Computed values

Calculations on SrPbTiSnS6 (P21/m) with hybrid DFT (HSE06) yield a calculated electronic band gap of 1.33 eV.
With DFT (r2SCAN), we obtain for V6MgO15 (Cm) a calculated electronic band gap of 0.00 eV.
Experiment gives TiO2 (Pbcn) a band gap of 3.18 eV (powder, nanostructure, valence-loss EELS and UV-VIS diffuse reflectance). With hybrid DFT (HSE06), we obtain for columbite TiO2 a calculated electronic band gap of 4.21 eV.
Calculations on TaLiK2Se2S2 (Fmm2) with DD-r2SCANH with spin-orbit coupling yield a calculated electronic band gap of 3.59 eV.
Calculations on PtMgSrO4 (Pnma) with hybrid DFT (HSE06) yield a calculated electronic band gap of 3.08 eV.
Calculations on VYB4 (P6/mmm) with DFT (r2SCAN) yield a calculated electronic band gap of 0.00 eV.
With DFT (r2SCAN), we obtain for half-Heusler MgAuSn (F-43m) a calculated electronic band gap of 0.00 eV.
Calculations on TlKS (Pnma) with G0W0 with spin-orbit coupling yield a calculated electronic band gap of 2.87 eV.
With hybrid DFT (HSE06), we obtain for Be5Se4S (R3m) a calculated electronic band gap of 3.35 eV.
Experiment gives MoO3 (Pnma) a band gap of 2.9 eV (crystalline). With hybrid DFT (HSE06), we obtain for MoO3 (I23) a calculated electronic band gap of 2.79 eV.
Calculations on Zr3Lu4O12 (P-1) with hybrid DFT (HSE06) yield a calculated electronic band gap of 5.83 eV.
Calculations on Si7P8 (C2/m) with hybrid DFT (HSE06) yield a calculated electronic band gap of 2.09 eV.